compound	space group	case	method	remark	result	expt.
HfSe2	-	sheet, -0.8% biaxial strain in its plane	DFT-LDA	-	calculated band gap 0.22 eV	-
SrGaAl2Si	P-3m1	+2% uniaxial strain along [1-100]	r2SCAN meta-GGA	-	density of states within about 0.2 eV of the Fermi level 0.303 states/eV per atom; energy relative to the unstrained cell 2.005 meV/atom; uniaxial stress, positive in tension 1.401 GPa	-
HfWAlC	P-6m2, no. 187	8 GPa	DFT (PBE)	-	density of states within about 0.2 eV of the Fermi level 0.530 states/eV per atom	-
Co4Ga2O7	P63/mmc, no. 194	-	r2SCAN meta-GGA	-	largest spin moment on one atom 2.600 μB	-
KLaSnRuO6	F-43m, no. 216	-	r2SCAN meta-GGA	-	density of states within about 0.2 eV of the Fermi level 0.413 states/eV per atom; spin polarisation near the Fermi level -99.74 %; largest spin moment on one atom 1.408 μB	-
BaSnO2	Cmc21	-	DFT (PBE)	doubtful: it includes the strain energy of another functional's geometry	formation energy -1.83 eV per atom	-
ZrSnSe4	C2/m, no. 12	uniaxial [001] strain of +2%, laterally clamped	PBE+D3(BJ)	-	density of states within about 0.2 eV of the Fermi level 0.257 states/eV per atom; energy relative to the unstrained cell 2.497 meV/atom; uniaxial stress, positive in tension 1.673 GPa	-
Hg4Zn4S7Se	P3m1, no. 156	uniaxial [0001] strain of -1.5%	PW91	doubtful: it includes the strain energy of another functional's geometry	energy relative to the unstrained cell 1.306 meV/atom	-
wurtzite ZnO	P63mc, no. 186	uniaxial [11-20] strain of -2%	PET-MAD-S 1.6 (machine-learned potential)	-	energy relative to the unstrained cell 1.868 meV/atom; uniaxial stress, positive in tension -2.450 GPa	-
TaNbCN	P3m1	-2.4% biaxial strain in the (0001) plane	PW91	-	density of states within about 0.2 eV of the Fermi level 0.549 states/eV per atom	-
ordered Ge0.1875Si0.8125	Cm, no. 8	-	DFT (PBEsol)	-	hole mass (harmonic mean over directions) 0.190 m_e	-
SnCl4	P2/c, no. 13	-	r2SCAN+D3(BJ)	doubtful	hole mass (harmonic mean over directions) 1.979 m_e	-
HgGa2S4	P-42m, no. 111	-	GW (G₀W₀@PBE)	-	calculated smallest direct gap 1.973 eV	HgGa2S4 (thiogallate, I-4): smallest direct gap = 2.84 eV (300 K, optical)
CdSnO3	C2/m, no. 12	-	PBE0@PBE	-	calculated band gap 2.92 eV	CdSnO3 (perovskite): band gap = 3.0 eV
SnPbS4	I-4, no. 82	-	PET-OMAD-S (machine-learned potential)	-	volume 27.5 Å³ per atom	-
PbB2GeO6	R-3, no. 148	-	DFT (PBE)	-	hole mass (harmonic mean over directions) 1.914 m_e	-
Bi3AsSe6	-	nanosheet, +4.8% uniaxial strain along the shortest lattice vector	DFT (PBE)	doubtful	electron affinity 5.43 eV	-
TaP	I41md, no. 109	uniaxial [100] strain of -3%	DFT (PBEsol)	-	energy relative to the unstrained cell 12.18 meV/atom; uniaxial stress, positive in tension -7.981 GPa	-
LiAgF2	P63/mmc, no. 194	-	DFT (PBEsol)	-	volume 10.7 Å³ per atom	-
BN	-	nanosheet, under an in-plane biaxial strain of +1%	rev-vdW-DF2	-	energy relative to the unstrained cell 5.680 meV/atom; mean in-plane stress, positive in tension 3.393 N/m	-
wurtzite GaSb	-	-	B3LYP	doubtful: the run may have ended in a false, metastable or unconverged electronic or spin state	calculated band gap 0.00 eV	GaSb (P63mc): band gap = 0.84 eV (nanostructure, monochromated valence EELS onset)
Sc3Ga2AlN6	Cm, no. 8	ε_biax = -0.8% in the (100) plane	r2SCAN meta-GGA	-	calculated smallest direct gap 2.970 eV	-
AuIn8Sb	C222, no. 21	-	DFT (PBEsol)	without LO-TO splitting	highest zone-center phonon frequency 148 cm⁻¹	-
Fe2Co3Ga	P4/mmm, no. 123	ε_biax = +3% in the (100) plane	DFT (PBEsol)	-	net magnetic moment 1.60 μB per atom	-